{"compound": "(010) As2 K2 Si1 surface", "space_group": "Ibam, orthorhombic", "method": "r²SCAN+rVV10", "ionization energy [eV]": 2.70}
{"compound": "S4 Ta1 Zr1", "space_group": "P2/m, monoclinic", "method": "rev-vdW-DF2", "interlayer sliding barrier [meV Å⁻²]": 3.14, "sliding energy barrier (higher value if there are two interlayer gaps) [meV Å⁻²]": 3.14}
{"compound": "Ba4 Ge1 O1", "space_group": "C2/c, monoclinic", "method": "r2SCAN", "formation enthalpy [eV per atom]": -1.19}
{"compound": "Er1 I1 Se1", "space_group": "Pmmn, orthorhombic", "method": "r²SCAN+D4", "bulk modulus [GPa]": 19}
{"compound": "VCr", "space_group": "Pm-3m", "system": "(110) surface, no spin", "method": "PBEsol", "work function φ [eV]": 4.86}
{"compound": "(100) Al1 Fe1 Ga1 surface", "space_group": "Pmmm, orthorhombic", "method": "r2SCAN", "work function φ [eV]": 3.96}
{"compound": "Cu1 Nb4 Si1", "space_group": "P4/mcc, tetragonal", "method": "PBEsol", "ρ [g/cm3]": 8.10, "E_hull (compound itself excluded from the hull) [meV/atom]": 59, "DOS at the Fermi level [per eV per atom]": 0.90}
{"compound": "Ge2 Pd1 Pt1", "space_group": "P21/m, monoclinic", "method": "r2SCAN", "formation enthalpy [eV per atom]": -0.46}
{"compound": "Ge1 Nb1 Rh1", "space_group": "Pnma, orthorhombic", "method": "r2SCAN", "mean atomic volume [A^3/atom]": 15.4}
{"compound": "Sc4Ag3Al", "space_group": "P4/mmm", "method": "r2SCAN", "magnetic moment per atom [μ_B/atom]": 0.00}
{"compound": "(110) Fe1 Si1 Ta4 surface", "space_group": "P4/mcc, tetragonal", "method": "r2SCAN", "remark": "on the second side of (110), next to Ta, at a higher saddle than the lowest, with the bond at 1.16 Å", "ETS for H2O dissociation in r2SCAN [eV]": -0.854}
{"compound": "SrCuN", "space_group": "Pnma", "system": "neutral N vacancy, N-rich", "method": "r2SCAN", "energy of formation [eV]": 2.11}
{"compound": "Ag2 Cd1 Ge1 Se4", "space_group": "I-4, tetragonal", "system": "neutral V_Ag", "method": "r²SCAN+rVV10", "change in net spin moment caused by a single vacancy [μ_B]": 0.00}
{"compound": "(201) Pd5 Pt1 Si1 surface", "space_group": "P4/mmm, tetragonal", "method": "r2SCAN", "E_surf [J m⁻²]": 1.69}
{"compound": "(0001) Tm1 Zr5 surface", "space_group": "P-62m, hexagonal", "method": "r2SCAN", "E_surf [J m⁻²]": 1.67}
{"compound": "Co2Al5", "space_group": "P63/mmc", "method": "r2SCAN", "formation enthalpy [eV per atom]": -0.41, "lab value": "formation enthalpy -290 kJ/mol (experimental value quoted from de Boer et al.)"}